Computed values

Calculations on SrCaZnP$_2$ (Cmc2$_1$) with vdW-DF (remark: doubtful: it includes the strain energy of another functional's geometry) yield a ΔE$_f$ of -1.13 eV per atom.
With DFT (PBEsol), we obtain for In$_4$Co (Ibam) a mean atomic volume of 21.6 Å³ per atom.
With HSE06 hybrid DFT, we obtain for SrAg3Al2 (P6/mmm) (+3% uniaxial strain along [0001], other dimensions held) (remark: doubtful) a ΔE vs. the undeformed cell of 8.618 meV/atom.
With CAM-B3LYP, we obtain for Cs$_2$CuBrCl$_6$ (I4/mmm) (+1.5% shear strain between [001] and [100]) a calculated electronic band gap of 4.17 eV.
With MACE-MPA-0 (machine-learned potential), we obtain for Nb$_2$MnFeIr$_2$Al$_2$ (P$\bar{4}$m2) (+1.5% biaxial strain in the (001) plane, other dimensions held) a ΔE vs. the undeformed cell of 7.621 meV/atom and an average in-plane normal stress (+ tensile, − compressive) of 5.360 GPa.
Calculations on Y3ScO6 (R-3) (at 4 GPa) with DD-RSH-CAM yield a calculated electronic band gap of 7.61 eV.
In experiments on unstrained Ne (solid, Fm-3m), the exciton binding energy is 4.1 eV (Frenkel exciton, gap minus lowest exciton energy). With HSE06+BSE, we obtain for neon (Ne) (Im$\bar{3}$m) (+2% biaxial strain in the (001) plane) a binding energy of the first direct exciton of 3.930 eV, a lowest dipole-allowed exciton energy of 10.76 eV and an index of refraction n at a wavelength of 589 nm accounting for electron-hole attraction of 1.164.
With mBEEF, we obtain for Ti$_2$TaAlIr$_4$Co$_8$ (Fmm2) a density of electronic states g(E) within roughly 0.4 eV on either side of the Fermi level of 0.607 states/eV per atom, a spin polarization near the Fermi level of -47.48 % and a largest on-site spin moment of 1.742 Bohr magnetons.
With DFT (PBEsol), we obtain for Ag$_3$BiSe$_4$ (Pmm2) a mean atomic volume of 27.4 Å³ per atom.
With HSE06 hybrid DFT, we obtain for ScAg$_3$As$_2$O$_8$ (C2/m) (+1.6% biaxial strain in the (100) plane) an electron effective mass of 0.39 m0.
Calculations on Y3GaSe4S2 (P1) (+3.6% biaxial strain in the (001) plane, other dimensions held) with HSE06 hybrid DFT yield a calculated electronic band gap of 2.54 eV.
With HISS, we obtain for Gd2Cu2AlGa5 (Amm2) (remark: doubtful) a spin polarization near the Fermi level of -4.29 %.
Calculations on Pd$_3$NiCu$_2$ (P4/mmm) with r2SCAN meta-GGA yield an elastic modulus C$_{13}$ of 172.4 GPa, an elastic modulus C$_{33}$ of 191.1 GPa, an elastic modulus C$_{44}$ of 113.0 GPa, a largest on-site spin moment of 1.057 Bohr magnetons and a Poisson's ratio (Voigt–Reuss–Hill average) of 0.374.
With DFT (PBEsol), we obtain for In6AlP5Sb2 (R3m) (-1.2% biaxial strain in the (0001) plane) a ΔE vs. the undeformed cell of 3.011 meV/atom and an average in-plane normal stress (+ tensile, − compressive) of -1.475 GPa.
When unstrained ZnP2 (P41212) is measured, the volume is 19.99 Å³/atom (diffraction). Calculations on zinc diphosphide (ZnP$_2$) (R3m) (-0.5% biaxial strain in the (11-20) plane) with DFT (PBEsol) yield a mean atomic volume of 15.3 Å³ per atom.
Calculations on Cu3AsS4 (Pc) with HSE06 hybrid DFT (remark: doubtful: it includes the strain energy of another functional's geometry) yield a configurational energy (I$\bar{4}$2m ordering taken as zero) of 156.1 meV/atom.